First-principles data

At the r2SCAN level, rhombohedral Sc2CO (R-3m) ((0001)-plane biaxial strain: -0.8%) shows a density of states within about 0.2 eV of the Fermi energy of 0.040 states/eV per atom, an energy relative to the unstrained structure of 2.196 meV/atom and an average in-plane normal stress (+ tensile, − compressive) of -3.385 GPa.
According to HSEsol, a sheet of HfSnSSe3 (remark: doubtful: the step to a band edge, which was taken from another method's bands, may not hold here) has an ionization potential of 6.36 eV.
At the LDA level, hexagonal Ta2Hf3Si (P6_3/mmc) shows a density of states within about 0.4 eV of the Fermi energy of 0.827 states/eV per atom.
According to PBEsol, tetragonal MnFeCo6 (P4/mmm) (pressure: 6 GPa) has a cell parameter a of 3.417 Å, a lattice parameter c of 6.840 Å, a crystal density of 9.657 g/cm³, a mean nearest-neighbor separation of 2.403 Å, a distance from cobalt to the closest atom in its first coordination shell of 2.398 Å and a longest Co–X distance (X = first-shell neighbor) of 2.436 Å.
According to SevenNet-l3i5 (machine-learned potential), orthorhombic TaNb2C3 (Amm2) has a bulk modulus B of 302 GPa.
According to PBEsol, Fe3Co2Mn7 (P-4m2) has an E_f of 0.00 eV per atom.
At the SevenNet-l3i5 (machine-learned potential) level, rhombohedral ordered RuSi0.25Ge0.75 (R3) (at the lattice parameters of Co4SiGe3) shows a bulk modulus B of 379 GPa.
According to PBEsol, L12 Co3Pt has a cell parameter a of 3.604 Å, a crystal density of 13.19 g/cm³, a mean nearest-neighbor separation of 2.549 Å, a distance from platinum to the closest atom in its first coordination shell of 2.549 Å and a longest Pt–X distance (X = first-shell neighbor) of 2.549 Å. When it is measured, a = 3.664 Å.
At the SevenNet-l3i5 (machine-learned potential) level, orthorhombic SiC (Pmm2) shows an E_f of 0.49 eV per atom. Measurements on SiC (phase not stated) find a formation enthalpy of -65.3 kJ/mol (298 K).
At the LDA level, 2H-CuInO2 ((11-20)-plane biaxial strain: +1.6%) (remark: doubtful: the gap is so narrow that the bands may be crossed or inverted) shows a theoretical min. direct gap of 0.412 eV.
At the r2SCAN level, tetragonal Pb2TiSnO6 (I4mm) ((001)-plane biaxial strain: -0.8%) shows a lattice strain perpendicular to the (001) planes of 0.924 %.
According to LDA, orthorhombic ordered TiSe0.5S0.5 (Imm2) ((100) biaxial strain, ε∥ = +1.5%, ε⊥ = 0) (remark: doubtful) has a density of states within about 0.2 eV of the Fermi energy of 0.196 states/eV per atom.
At the PBE level, Ti3VO8 (P-4m2) (+1.6% uniaxial strain along [001], other dimensions held) shows a total magnetic moment per atom of 0.08 μB per atom.
According to PBE, a 2D sheet of Bi2Sb4Te9 has a conduction band minimum below the vacuum level of 4.42 eV.
At the PET-OMat-S (machine-learned potential) level, HfNi3 (P63/mmc) shows a V/N of 12.8 Å³/atom.
According to PBE, Ga5AlN3Sb3 (P3m1) has an E_f of -0.10 eV per atom.
According to TPSS, hexagonal WSe3 (P6/mmm) has a density of states within about 0.4 eV of the Fermi energy of 0.713 states/eV per atom.
According to WC, Co2Pt2PdNi (C2/m) (+1% biaxial strain in the (001) plane, other dimensions held) has a density of states within about 0.2 eV of the Fermi energy of 1.132 states/eV per atom, a spin polarization P close to the Fermi level of -60.08 % and a largest on-site spin moment of 1.988 μ_B.
According to MEAM (force field), monoclinic Ni3Al4 (Cm) (remark: doubtful: it relaxed to a cell whose proportions differ from the given one's by over 8%; without LO-TO splitting) has a highest Γ-point phonon frequency of 397 cm^-1.
At the r2SCAN level, a 2D sheet of ScGeBiS4 shows an orientationally averaged effective hole mass (harmonic average) of 0.555 mₑ.
At the PBE level, cubic TiW (Pm-3m) (uniaxial strain ε = -1.2% along [111]) shows a V/N of 16.0 Å³/atom.
At the PET-MAD-S 1.6+D3(BJ) (machine-learned potential) level, tetragonal BaZnPF (P4/nmm) shows a stiffness matrix element C44 of 40.93 GPa, a ν (Hill average) of 0.252, a polycrystalline longitudinal sound velocity of 4.497 km s⁻¹, a polycrystalline transverse sound velocity of 2.589 km s⁻¹ and a θD^el of 315.6 K.
At the HSE06@PBE level, monoclinic Mg3CdZn2O6 (Cm) ((001) biaxial strain, ε∥ = +2.4%, ε⊥ = 0) shows a theoretical min. direct gap of 3.044 eV.
At the LDA level, trigonal Ti3V2S2Se8 (P3m1) (at the lattice parameters of Zr3V2S2Se8) shows a theoretical band-gap energy of 0.00 eV.